DFT results

compound & space group & system & lab value & theory & remark & result \\
\hline
Ga2CO & P3m1 & - & - & r2SCAN meta-GGA & - & density of states within about 0.2 eV of the Fermi level 0.104 states/eV per atom \\
InGaAlP3 & Imm2 & - & - & WC & - & calculated smallest direct gap 1.397 eV \\
ScLaSi$_{2}$O$_{7}$ & C2, #5 & - & - & DFT (PBE) & - & density 4.068 g/cm³; mean distance to the nearest neighbour 1.748 Å; lattice constant a 6.971 Å; lattice constant b 8.887 Å; lattice constant c 4.718 Å; β of the conventional cell 100.5 ° \\
Sn$_{2}$Ag$_{4}$Na & R$\bar{3}$m, #166 & - & - & SevenNet-0 (machine-learned potential) & - & elastic constant C11 87.40 GPa; elastic constant C12 52.27 GPa; elastic constant C13 26.81 GPa; elastic constant C33 28.46 GPa; elastic constant C44 3.99 GPa \\
WTi$_{3}$Si$_{8}$ & Cm, #8 & - & - & DFT (PBE) & - & density 5.355 g/cm³; mean distance to the nearest neighbour 2.499 Å; lattice constant a 7.061 Å; lattice constant b 7.170 Å; lattice constant c 6.993 Å; β of the conventional cell 104.7 ° \\
ScB$_{5}$P$_{6}$ & Amm2, #38 & - & - & SevenNet-0 (machine-learned potential) & doubtful: it includes the strain energy of another functional's geometry & formation energy 0.21 eV per atom \\
Sn$_{4}$SOSeTe & Pm, #6 & - & - & HSE06@PBE & - & calculated band gap 0.47 eV \\
AlIn$_{2}$LuO$_{6}$ & R3, #146 & - & - & r2SCAN meta-GGA & doubtful & hole mass (harmonic mean over directions) 2.774 m_e \\
zinc-blende ZnS & F-43m & - & band gap 3.54 eV (sphalerite, 298 K) & DFT (PBE) & - & calculated band gap 2.03 eV \\
AgAuTe$_{4}$ & P2/c, #13 & -0.75% uniaxial strain along [010] & - & r2SCAN meta-GGA & - & lowest optical phonon at the zone centre (negative if imaginary) 43.18 cm⁻¹ \\
Sn4Ge2SeTe5 & P3m1 & +1.5% biaxial strain in the (0001) plane & - & DFT (PBE) & - & strain normal to the (0001) plane -1.616 % \\
NiCoAl & F-43m & -0.75% biaxial strain in the (001) plane & - & DFT (PBEsol) & - & density of states within about 0.2 eV of the Fermi level 1.565 states/eV per atom; mean Fermi velocity 1.637 10⁵ m/s; spin polarisation near the Fermi level -65.78 %; largest spin moment on one atom 0.699 μB \\
SnZrTi$_{2}$O$_{8}$ & I$\bar{4}$, #82 & +1.2% uniaxial strain along [001] & - & rigid-ion Morse (force field) & - & volume 11.2 Å³ per atom \\
In$_{2}$SbBi & P2$_{1}$/m, #11 & +2.4% biaxial strain in the (001) plane, other dimensions held & - & DFT (PBEsol) & doubtful & energy relative to the unstrained cell 8.569 meV/atom \\
CdKCO$_{3}$F & P$\bar{6}$m2, #187 & - & a = 5.129, c = 4.428 Å (hexagonal KCaCO3F-type, 300 K, powder XRD) & DFT (PBE) & - & density 3.720 g/cm³; mean distance to the nearest neighbour 1.785 Å; lattice constant a 5.137 Å; lattice constant c 4.502 Å; mean distance from the Cd site to its 8 nearest neighbours 2.494 Å \\
NiPtFeMn & Pmmm, #47 & - & - & PET-OMat-S (machine-learned potential) & - & shear modulus (Hill average) 114.2 GPa; Young's modulus (Hill average) 296.3 GPa \\
simple cubic Sb & - & - & Sb (R-3m): shear modulus 19 GPa, Young's modulus 77.9 GPa (as-cast) & PET-OMat-S (machine-learned potential) & - & shear modulus (Hill average) 27.89 GPa; Young's modulus (Hill average) 67.32 GPa; elastic constant C11 132.5 GPa; elastic constant C12 -8.82 GPa; elastic constant C44 13.21 GPa \\
beta-Si3N4 & P63/m & started as P63/m & bulk modulus 259 GPa (single crystal, from elastic constants measured by Brillouin scattering) & PET-OMat-S (machine-learned potential) & - & bulk modulus 231 GPa \\
ordered Sn$_{0.25}$Ge$_{0.75}$O$_{2}$ & C2/m, #12 & +1% uniaxial strain along [001], other dimensions held & - & rigid-ion Morse (force field) & - & energy relative to the unstrained cell 1.240 meV/atom; uniaxial stress, positive in tension 3.936 GPa \\
NiBi2 & C2/m & -2.4% biaxial strain in the (001) plane & - & SevenNet-0 (machine-learned potential) & - & volume 23.5 Å³ per atom \\
Sn6GeC9 & R3m & - & - & DFT (PBE) & - & density of states within about 0.4 eV of the Fermi level 0.199 states/eV per atom \\
SnCuNi$_{2}$ & Ama2, #40 & +0.5% biaxial strain in the (001) plane & unstrained SnCuNi2 (Fm-3m): volume 13.05 Å³/atom (diffraction) & DFT (PBEsol) & - & volume 12.9 Å³ per atom \\
SrCaRu2O6 & I-42m & - & - & DFT-LDA & - & density of states within about 0.2 eV of the Fermi level 0.718 states/eV per atom; spin polarisation near the Fermi level -16.01 %; largest spin moment on one atom 0.960 μB \\
RuBiO$_{3}$ & R3c, #161 & - & - & DFT (PBE) & - & formation energy -0.89 eV per atom \\
SnO$_{2}$ & P4$_{2}$/nmc, #137 & - & - & DFT (PBE) & doubtful & mean distance to the nearest neighbour 2.050 Å \\
ordered Sr$_{0.5}$Ba$_{0.5}$F$_{2}$ & P4/mmm, #123 & - & - & DFT (PBE) & - & lowest optical phonon at the zone centre (negative if imaginary) 102.2 cm⁻¹; mean electronic relative permittivity 2.276; long-wavelength refractive index (mean over directions) 1.509; birefringence (extraordinary less ordinary index) 0.003 \\
ordered NiSi$_{0.25}$Ge$_{0.75}$ & Pm, #6 & - & - & PET-OMat-S (machine-learned potential) & - & formation energy -0.33 eV per atom \\
MgCdSe2 & P3m1 & - & - & PBEsol0 & - & calculated smallest direct gap 2.791 eV \\
Be$_{4}$CuP$_{3}$ & P$\bar{6}$m2, #187 & at 1 GPa & - & DFT (PBEsol) & - & density of states within about 0.2 eV of the Fermi level 0.358 states/eV per atom \\
cubic HfSrO$_{3}$ & Pm$\bar{3}$m, #221 & -0.8% uniaxial strain along [110] & unstrained HfSrO3 (cubic perovskite, Pm-3m): band gap 6.1 eV & DFT (PBE) & - & calculated band gap 3.69 eV \\
AuMn & Pm$\bar{3}$m, #221 & - & - & PET-OMat-S (machine-learned potential) & not the ground state; without LO-TO splitting & highest zone-center phonon 158 cm⁻¹ \\
CuAg$_{2}$Co & P$\bar{6}$m2, #187 & - & - & PET-OMat-S (machine-learned potential) & - & shear modulus (Hill average) 36.25 GPa; Young's modulus (Hill average) 98.63 GPa; elastic constant C11 175.4 GPa; elastic constant C12 108.2 GPa; elastic constant C13 77.59 GPa; elastic constant C33 183.8 GPa \\